AlBN2 (Cm), (001) in-plane biaxial strain of -1% | HSE06@PBE | calculated E_g (direct): 4.796 eV
HfSiC2 (P3m1) | TASK | calculated E_g (direct): 1.977 eV
BAl2P3 (P3m1) | HSE06@PBE | calculated E_g (direct): 2.109 eV
CdCl2 (R-3m), +2.4% uniaxial strain along [11-20], other dimensions held | PBEsol+D3(BJ) | calculated E_g (direct): 3.385 eV [lab value: unstrained CdCl2 (R-3m): band gap 6.4 eV (single crystal, near-normal-incidence reflectance)]
zinc-blende GaP (F-43m), -3% biaxial strain in the (111) plane | HSE | calculated E_g (direct): 2.962 eV [lab value: unstrained GaP (F-43m): smallest direct gap 2.76 eV (300 K)]
BAsO4 (I-4), constrained to the BPO4 lattice | HSE06@PBE | calculated E_g (direct): 6.772 eV
zinc-blende GaAs (F-43m), +2.4% uniaxial strain along [110], other dimensions held | r²SCAN | calculated E_g (direct): 0.672 eV [lab value: unstrained GaAs (sphalerite, F-43m): band gap 1.42 eV (298 K)]
Mg2Si (Fm-3m) | HSE | calculated E_g (direct): 2.581 eV [lab value: smallest direct gap 2.17 eV (roughly, at 77 K, by reflectivity)]
Si2N2O (Cmc21) | PBE+D3(BJ) | calculated E_g (direct): 5.181 eV
BAl2P2As (I-4m2) | GGA-PBE | calculated E_g (direct): 0.827 eV
vacancy-ordered double perovskite Cs2PbCl6 | GGA-PBEsol | calculated E_g (direct): 1.323 eV
defect chalcopyrite ZnGa2Se4 (I-4) | HSE06@PBE | calculated E_g (direct): 2.419 eV [lab value: band gap 2.2 eV (defect chalcopyrite, 298 K, approximate)]